Compound; Space group; Case; Method; Lattice thermal conductivity along c at 300 K by the Boltzmann equation in HSE06 [W/(m K)]; measured
Co1 Ge2 Na1 O6; P-31m, trigonal; temperature: 300; hybrid DFT (HSE06); 1.59; -
Bi₅V₃O₁₅ (bismuth vanadium oxide); P1, triclinic; temperature: 300; hybrid DFT (HSE06); 0.74; -
α-AlF₃; R-3c, rhombohedral; temperature: 300; hybrid DFT (HSE06); 20.27; AlF3 (phase not stated): thermal conductivity = 0.31 W/(m K) (cross-plane, 0.194-0.544 um film on sapphire)
InGa2P3; I-4m2; temperature: 300; hybrid DFT (HSE06); 38.85; -
MgRh₂S₄ (magnesium rhodium sulfide); Fd-3m, cubic; temperature: 300; hybrid DFT (HSE06); 31.12; -
Cs₃In₂As₃ (cesium indium arsenide); C2/m, monoclinic; temperature: 300; hybrid DFT (HSE06); 0.18; -
La2(SeO3)3; P-1; temperature: 300; hybrid DFT (HSE06); 1.13; -
rutile HfO₂; P4₂/mnm, tetragonal; temperature: 300; hybrid DFT (HSE06); 36.42; HfO2 (phase not stated): thermal conductivity = 1.14 W/(m K) (298 to 698 K)
B1 Cu2 La1 S4; P3₁21, trigonal; temperature: 300; hybrid DFT (HSE06); 2.65; -
HfGeO4; I41/a; temperature: 300; hybrid DFT (HSE06); 9.74; -
Hf1 O4 Si1; I4₁/amd, tetragonal; temperature: 300, grain: 20; hybrid DFT (HSE06); 22.24; thermal conductivity = 11 W/(m K) (polycrystal, 295 K)
Ba₂RuO₅ (barium ruthenium oxide); I4mm, tetragonal; temperature: 300; hybrid DFT (HSE06); 1.36; -
3R-WS₂; R3m, rhombohedral; temperature: 300; HSE06+D3; 7.31; WS2 (P63/mmc): thermal conductivity = 2.9 W/(m K) (along c, 295 K, frequency-domain thermoreflectance)
LiCu2VSe4; P-42m; temperature: 300; hybrid DFT (HSE06); 3.13; -
Ga2 Ge1 O5; Pbcm, orthorhombic; temperature: 300; hybrid DFT (HSE06); 19.92; -
Ca2 Mo2 O12 Rb3 V1; C2/c, monoclinic; temperature: 300; hybrid DFT (HSE06); 0.60; -
Y₂O₃ (yttrium oxide); R-3, rhombohedral; temperature: 300; hybrid DFT (HSE06); 10.56; Y2O3 (bixbyite, Ia-3): thermal conductivity = 13.6 W/(m K) (298 K)
Pt2Ga2O7; C2/m; temperature: 300; hybrid DFT (HSE06); 15.23; -
Al1 As3 K1 Li1 Na4; P-1, triclinic; temperature: 300; hybrid DFT (HSE06); 0.69; -
La4 O7 Se2; P-1, triclinic; temperature: 300; hybrid DFT (HSE06); 0.69; -
BaSrScGaO5; C2; temperature: 300; hybrid DFT (HSE06); 2.32; -
LiCoSiO4; P4122; temperature: 300; hybrid DFT (HSE06); 46.55; -
BaAs2O6; P-31m; temperature: 300; hybrid DFT (HSE06); 5.15; -
La₃GaO₆ (lanthanum gallium oxide); Cmc2₁, orthorhombic; temperature: 300; hybrid DFT (HSE06); 3.34; -
tetragonal YOCl; P4/nmm; temperature: 300; hybrid DFT (HSE06); 1.26; -
HfZrTa2O9; Pm; temperature: 300; hybrid DFT (HSE06); 11.23; -
AlVO₄ (aluminum vanadium oxide); C2/m, monoclinic; temperature: 300; hybrid DFT (HSE06); 9.90; -
NaNbO₂ (sodium niobium oxide); P-6m2, hexagonal; temperature: 300; hybrid DFT (HSE06); 9.85; -
ZnSe (zinc selenide); -; temperature: 300, grain: 20; hybrid DFT (HSE06); 19.24; thermal conductivity = 18 W/(m K) (300 K, CVD material)
Os1 S1 Si1; Pmn2₁, orthorhombic; temperature: 300; hybrid DFT (HSE06); 34.28; -
Li1 Na2 Nb2 O6 Ta1; P3m1, trigonal; temperature: 300; hybrid DFT (HSE06); 2.67; -
B1 Ir1 O3; R-3c, rhombohedral; temperature: 300; hybrid DFT (HSE06); 77.71; -